Calculated properties

Calculations on Pb3CdSnS5 [R3m] (+0.5% uniaxial strain along [0001]) with RS-DDH yield a calculated band gap of 0.65 eV.
With MS1, we obtain for tetragonal CaSr2O2ClBr [I4mm] a calculated band gap of 3.89 eV.
Calculations on zinc-blende GaSb [F-43m] (+2.4% biaxial strain in the (111) plane) with DFT-PBEsol yield a calculated band gap of 0.00 eV. In the lab, unstrained GaSb (zincblende, F-43m) shows a band gap of 0.81 eV (4 K).
Calculations on cubic TiMoZn4 intermetallic [F-43m] with HSE12 yield a calculated band gap of 0.00 eV.
Calculations on rhombohedral nickel rhodium fluoride (NiRhF6) [R-3] (-2.4% biaxial strain parallel to (0001)) with hybrid DFT (HSE06) yield a calculated band gap of 1.99 eV.
Calculations on monoclinic lead oxide (PbO2) [C2/m] (pressure: 3 GPa) with N12 yield a calculated band gap of 0.00 eV. Measurements on PbO2 (β, P42/mnm) at ambient pressure find an optical gap of 1.7 eV.
Calculations on trigonal W2ZrS2Se4 [P-3m1] with HISS yield a calculated band gap of 0.00 eV.
Calculations on hexagonal BCl3 [P6_3/m] (pressure: 1 GPa) with r²SCAN+D3(BJ)-ATM yield a calculated band gap of 4.85 eV.
Calculations on tetragonal NiAl4Ga intermetallic [P4/mmm] with hybrid DFT (HSE06) yield a calculated band gap of 0.00 eV.
With mTASK, we obtain for monoclinic K2FrI2Br [Cm] a calculated band gap of 7.78 eV.
Calculations on rocksalt CdSe (-2% biaxial strain parallel to (001)) with HSE12 (remark: doubtful) yield a calculated band gap of 0.65 eV. As measured, unstrained CdSe (phase not stated) has a band gap of 1.74 eV (bulk, direct).
Calculations on rhombohedral CdSn4SeTe4 [R3m] (using the Sn4GeSeTe4 cell parameters) with DFT-PBEsol yield a calculated band gap of 0.00 eV.
With MN15-L, we obtain for antifluorite Ca2Ge a calculated band gap of 0.62 eV.
With WC, we obtain for WCu [Pmmn] a calculated band gap of 0.00 eV.
Calculations on hexagonal SrPt3Ga2 intermetallic [P6/mmm] with HSEsol+SOC yield a calculated band gap of 0.00 eV.
With DFT-PBEsol, we obtain for hexagonal ordered Ba0.5Sr0.5Zn2 [P6/mmm] a calculated band gap of 0.00 eV.